Task: estimate the optB88-vdW result for rock salt magnesium monosulfide.
Answer: hole effective mass (harmonic mean over directions) 0.506 m0

Task: estimate the PET-OMat-S (machine-learned potential) result for RhAl3 (Pm-3m, No. 221).
Answer: bulk modulus B 139 GPa

Task: estimate the GGA-PBEsol result for rock salt potassium bromide (remark: without LO-TO splitting).
Answer: highest optical phonon frequency at Γ 112 1/cm
Experiment gives KBr (Fm-3m) a highest zone-centre phonon of 115 cm⁻¹ (film, far-infrared transmission).

Q: What does GGA-PBEsol give for AuCu3-type YSn3 (Pm-3m, No. 221)?
A: The ħω_p (directional average) is 7.549 eV, the directionally averaged resistivity–mean free path product is 8.900 10⁻¹⁶ Ω m², the Poisson's ratio νH in the Hill approximation is 0.354, the aggregate compressional wave velocity VP is 3.557 km s⁻¹, the transverse acoustic velocity vT in polycrystalline form is 1.693 km s⁻¹ and the elastic-constant Debye temperature TD is 193.8 K.
Measurements on it find a Debye temperature of 210 K (calorimetric).